Simulation summary

r²SCAN gives Cd2Ta2O7 (C2/m) an average volume per atom of 15 Å³/atom. Measurements on Cd2Ta2O7 (Fd-3m) find a volume of 12.71 Å³/atom (diffraction).